Computed values

## hexagonal hafnium diboride
r2SCAN-L results
formation energy: -1.0 eV/atom
lab value: formation enthalpy = -80 kcal/mol (298 K)

## α-phosphorus sesquisulfide
DFT-LDA results
formation energy: -0.1 eV/atom
lab value: formation enthalpy = -155 kJ/mol (298 K, relative to red phosphorus)

## Cs2Sb (Pnma)
r2SCAN+D3 results
formation energy: -0.6 eV/atom

## PdSe (palladium(II) selenide) (P4_2/mbc, no. 135)
vdW-DF3-opt2 results
formation energy: -0.3 eV/atom

## TlTaS3 (thallium tantalum sulfide) (Pnma, no. 62)
HSE06+D3 results
formation energy: -0.9 eV/atom

## Na2Ti3O7 (sodium trititanate) (P2_1/m, no. 11)
DFT (PBEsol) results
formation energy: -2.8 eV/atom
lab value: formation enthalpy = -3489.5 kJ/mol (298 K)

## zero-dimensional perovskite tetracesium lead hexabromide (R-3c, no. 167)
revPBE+D3 results
formation energy: -1.6 eV/atom

## L21 Cu2MnAl
r2SCAN0 results
formation energy: -0.2 eV/atom

## monoclinic CaSi2O5
r2SCAN+D4 results
formation energy: -3.2 eV/atom
lab value: CaSi2O5 (P-1): formation enthalpy = -2483 kJ/mol (by high-temperature oxide melt calorimetry)

## Ba2Cu3O4Cl2 (I4/mmm)
MS2 results
formation energy: -1.7 eV/atom

## Sr3Cr2O8 (strontium chromium oxide) (R-3m, no. 166)
r2SCAN0 results
formation energy: -2.6 eV/atom

## LuNi2B2C (lutetium nickel borocarbide) (I4/mmm, no. 139)
rev-vdW-DF2 results
formation energy: -0.5 eV/atom

## beta-PbO2 (P42/mnm)
HSE06 hybrid DFT results
formation energy: -0.7 eV/atom
lab value: formation enthalpy = -66.3 kcal/mol (298 K)

## Heusler Co2TiAl (Fm-3m)
r2SCAN meta-GGA results
formation energy: -0.6 eV/atom
lab value: formation enthalpy = -220 kJ/mol (powder, 298 K, high-temperature direct synthesis calorimetry)

## C15 YRh2
vdW-DF-cx results
formation energy: -0.7 eV/atom
lab value: formation enthalpy = -196 kJ/mol, or -0.678 eV per atom (by direct-synthesis calorimetry)

## FeO (iron(II) oxide) (Fm-3m, no. 225)
BLYP results
formation energy: -1.0 eV/atom
lab value: formation enthalpy = -272 kJ/mol